With DFT (r2SCAN), we obtain for Y2Ag5F12 (C2/m) a volume per atom of 16 A^3/atom.
With DFT (r2SCAN), we obtain for CaAgAu2 (Pmmn) a volume per atom of 20 A^3/atom.
Calculations on Sc3Rh7As4 (C2/m) with DFT (r2SCAN) yield a volume per atom of 16 A^3/atom.
Calculations on Rb2K2CdAs2 (R-3m) with r²SCAN+rVV10 yield a volume per atom of 40 A^3/atom.
Calculations on Mg2RuIr5B2 (P4/mbm) with DFT (r2SCAN) yield a volume per atom of 13 A^3/atom.
With DFT (r2SCAN), we obtain for Ba2Pt5Si (I4mm) a volume per atom of 23 A^3/atom.
With DFT (r2SCAN), we obtain for SrSn2Ge2 (P-3m1) a volume per atom of 28 A^3/atom.
With DFT (r2SCAN), we obtain for Cd4SF6 (P4_2/nmc) a volume per atom of 16 A^3/atom.
Calculations on Y8PdZn2 (C2/m) with DFT (r2SCAN) yield a volume per atom of 27 A^3/atom.
With DFT (r2SCAN), we obtain for RuRhSn4 (I4/mcm) a volume per atom of 20 A^3/atom.
With DFT (r2SCAN), we obtain for LiGaSnF6 (P312) a volume per atom of 13 A^3/atom.
With DFT (r2SCAN), we obtain for Li2NpMo2O10 (P-1) a volume per atom of 15 A^3/atom.
Calculations on Y5Mg4Pd2 (Pbam) with DFT (r2SCAN) yield a volume per atom of 25 A^3/atom.
Calculations on Ni14GaSb (P4/mmm) with DFT (r2SCAN) yield a volume per atom of 11 A^3/atom.
With DFT (r2SCAN), we obtain for Rb2AmO4 (I4/mmm) a volume per atom of 19 A^3/atom.
With DFT (r2SCAN), we obtain for Y4Ir2In5 (P2/m) a volume per atom of 24 A^3/atom.
Calculations on K2Ru3O8 (C2/m) with DFT (r2SCAN) yield a volume per atom of 15 A^3/atom.
With r²SCAN+rVV10, we obtain for NaBC6H3F5 (P21) a volume per atom of 11 A^3/atom. In experiments on NaBC6H3F5 (P21), the volume is 11.77 Å³/atom (173 K, diffraction).
With DFT (r2SCAN), we obtain for Ta4Nb2Si3C3 (C2/c) a volume per atom of 14 A^3/atom.
Calculations on PbCu2(SeO3)3 (P-1) with DFT (r2SCAN) yield a volume per atom of 14 A^3/atom.
Calculations on Zr2Cu3Al (P6_3/mmc) with DFT (r2SCAN) yield a volume per atom of 16 A^3/atom.
With r²SCAN+rVV10, we obtain for C10H18Cu3N4O16P4 (P-1) a volume per atom of 9 A^3/atom.
With DFT (r2SCAN), we obtain for Ba2Zn3Al5 (Ibam) a volume per atom of 23 A^3/atom.
Calculations on YbIrSb (Pnma) with DFT (r2SCAN) yield a volume per atom of 21 A^3/atom.
Calculations on La5IrGe2N (Cmc2_1) with DFT (r2SCAN) yield a volume per atom of 26 A^3/atom.
With r²SCAN+rVV10, we obtain for TlAmSe2 (R-3m) a volume per atom of 30 A^3/atom.
Calculations on Ca2YZn4Ge4 (Immm) with DFT (r2SCAN) yield a volume per atom of 20 A^3/atom.
With DFT (r2SCAN), we obtain for Na3Ca2PaS6 (C2/m) a volume per atom of 23 A^3/atom.
With DFT (r2SCAN), we obtain for YCoSn3 (Cmmm) a volume per atom of 23 A^3/atom.
With DFT (r2SCAN), we obtain for Tb3CuAl3Ge2 (P-62m) a volume per atom of 20 A^3/atom.
With DFT (r2SCAN), we obtain for ScRhP (P-62m) a volume per atom of 15 A^3/atom.
With DFT (r2SCAN), we obtain for KNa2AsO4 (Pmn2_1) a volume per atom of 15 A^3/atom.